{"compound": "B1 ZnO", "method": "DFT (PBE)", "electron effective mass [m_0]": 0.17, "experimental value": "ZnO (P63mc): electron mass 0.24 mₑ"}
{"compound": "ordered Ge0.5Si2.5N4", "space_group": "Pm", "system": "ε_[010] = +2%, uniaxial", "method": "DFT (PBEsol)", "electron effective mass [m_0]": 0.49}
{"compound": "ordered Cd0.5Zn0.5S", "space_group": "P3m1", "system": "-2.4% isotropic strain within the (10-10) plane", "method": "mBJ", "electron effective mass [m_0]": 0.29}
{"compound": "PbSnI6", "system": "free-standing 2D crystal, both in-plane lattice constants changed by +2.4%", "method": "DFT (PBEsol)", "remark": "doubtful", "electron effective mass [m_0]": 1.78}
{"compound": "In2Ga4AlP7", "space_group": "Imm2", "method": "DFT (r2SCAN)", "electron effective mass [m_0]": 0.34}
{"compound": "SrPbSn2O6", "space_group": "I-42m", "method": "DFT (PBEsol)", "electron effective mass [m_0]": 0.43}
{"compound": "KAg2PS4", "space_group": "I-42m", "system": "+1% isotropic strain within the (100) plane", "method": "GLLB-SC", "electron effective mass [m_0]": 0.26}
{"compound": "LaScO3", "space_group": "P3m1", "method": "DFT (PBEsol)", "electron effective mass [m_0]": 1.02}
{"compound": "W3MoS8", "space_group": "P-6m2", "system": "at 3 GPa", "method": "DFT (r2SCAN)", "electron effective mass [m_0]": 0.50}
{"compound": "AlGaPAs", "space_group": "Pmc2_1", "system": "+1.2% shear deformation between [001] and [010]", "method": "PBE+D3(BJ)", "electron effective mass [m_0]": 0.24}
{"compound": "AlGaO3", "space_group": "R3c", "method": "DFT (PBE)", "electron effective mass [m_0]": 0.32}
{"compound": "Ba2ZrTiO6", "space_group": "P4/mmm", "method": "revPBE", "electron effective mass [m_0]": 0.63}
{"compound": "Mg3CdO4", "space_group": "Cm", "system": "at 4 GPa", "method": "DFT-LDA", "electron effective mass [m_0]": 0.29}
{"compound": "SrLaGaO4", "space_group": "I4mm", "system": "ε_[110] = +2%, uniaxial", "method": "DFT (PBEsol)", "electron effective mass [m_0]": 0.65}
{"compound": "Cs5RbBr6", "space_group": "P2/m", "system": "with the lattice vectors of Cs5RbI6", "method": "AM05", "electron effective mass [m_0]": 0.37}
{"compound": "YTaO4", "space_group": "P-4m2", "method": "DFT-LDA", "remark": "doubtful", "electron effective mass [m_0]": 0.66}
{"compound": "AsCl3", "space_group": "R-3", "system": "external pressure of 1 GPa", "method": "r2SCAN+D3(BJ)", "remark": "doubtful", "electron effective mass [m_0]": 1.52}
{"compound": "ordered Ge0.4Si0.6", "space_group": "R3m", "method": "DFT-LDA", "electron effective mass [m_0]": 0.29}
{"compound": "Mg4HfTiO8", "space_group": "P222_1", "method": "PBEsol+U", "remark": "doubtful", "electron effective mass [m_0]": 5.23}
{"compound": "LuInGa2O6", "space_group": "R3", "system": "+1.6% biaxial strain in the (0001) plane", "method": "PBEsol+D3", "electron effective mass [m_0]": 0.24}
{"compound": "PbZrO3", "space_group": "Amm2", "method": "DFT (PBE)", "electron effective mass [m_0]": 0.36}
{"compound": "4H-SiC", "system": "-1% isotropic strain within the (0001) plane", "method": "DFT (PBE)", "electron effective mass [m_0]": 0.35, "experimental value": "unstrained SiC (4H, P63mc): electron mass 0.36 m_e (300 K)"}
{"compound": "Sc2InAl2N5", "space_group": "C2/m", "system": "-1% isotropic strain within the (010) plane", "method": "DFT (PBEsol)", "electron effective mass [m_0]": 0.55}
{"compound": "Zn2HfSnN4", "space_group": "Pc", "system": "external pressure of 16 GPa", "method": "DFT (PBE)", "electron effective mass [m_0]": 0.23}
{"compound": "MgCl2", "space_group": "Ibam", "method": "DFT (PBEsol)", "electron effective mass [m_0]": 0.40}
{"compound": "Li2TaPO6", "space_group": "R3", "method": "DFT (PBE)", "electron effective mass [m_0]": 1.23}
{"compound": "rosiaite-type SrSb2O6", "system": "ε_[0001] = -1%, uniaxial", "method": "DFT (PBEsol)", "electron effective mass [m_0]": 0.40}
{"compound": "Ba2TiPbO6", "space_group": "Amm2", "system": "-1.5% isotropic strain within the (001) plane", "method": "DFT (PBE)", "electron effective mass [m_0]": 0.90}
{"compound": "Sr2HfPbO6", "space_group": "Fm-3m", "method": "DFT (PBE)", "electron effective mass [m_0]": 0.31}
{"compound": "BaCaTi2O6", "space_group": "P4/mmm", "method": "DFT-LDA", "electron effective mass [m_0]": 0.55}
{"compound": "In2Al4PAs5", "space_group": "Cm", "method": "PW91", "electron effective mass [m_0]": 0.09}
{"compound": "orthorhombic LaTaO4", "method": "r2SCAN+rVV10", "remark": "doubtful", "electron effective mass [m_0]": 1.18}